When NASICON-type RbSn2P3O12 is calculated with MS2, the mean electron mass is 0.51 electron masses.
We ran LDA on Fe3CoPt3Ni5 in No. 47 and found that its net moment is 1.2 μB per atom.
When BST 50/50 in No. 99 (+3% biaxial strain in the (001) plane) is calculated with optB88-vdW (remark: doubtful), the hole mass (harmonic mean over directions) is 1.234 m_e.
When Mg3ZnO4 in Cmmm is calculated with WC, the bulk modulus is 161 GPa.
We ran PET-MAD-S 1.6 (machine-learned potential) on BaNiS2 in No. 129 (-1% uniaxial strain along [001]) and found that its volume is 21 Å³ per atom. In the lab, unstrained BaNiS2 (P4/nmm) shows a volume of 21.82 Å³/atom (diffraction).
We ran GGA-PBEsol on Cd2MnZnTe4 in Cm (+3% uniaxial strain along [100], other dimensions held) and found that its net moment is 0.6 μB per atom.
When GaAlAsSb in No. 156 (+2.4% uniaxial strain along [1-100]) is calculated with GGA-PBE (remark: without LO-TO splitting), the top optical phonon is 340 cm⁻¹.
When In2PAs in No. 115 is calculated with PET-OMAD-S (machine-learned potential), the lowest optical phonon at the zone centre (negative if imaginary) is 57.82 cm⁻¹.
We ran GGA-PBE on barium hafnium sulfide in No. 140 and found that its energy relative to the P4mm structure is -27.10 meV/atom.
We ran r²SCAN on Hg3S2Se in No. 164 (on the lattice of Pb3S2Se) and found that its density of states within about 0.2 eV of the Fermi level is 0.471 states/eV per atom.
We ran r²SCAN on ZrAlInC in No. 187 and found that its density of states within about 0.2 eV of the Fermi level is 0.513 states/eV per atom.
When YScGa2O6 in No. 164 is calculated with r²SCAN, the volume is 12 Å³ per atom.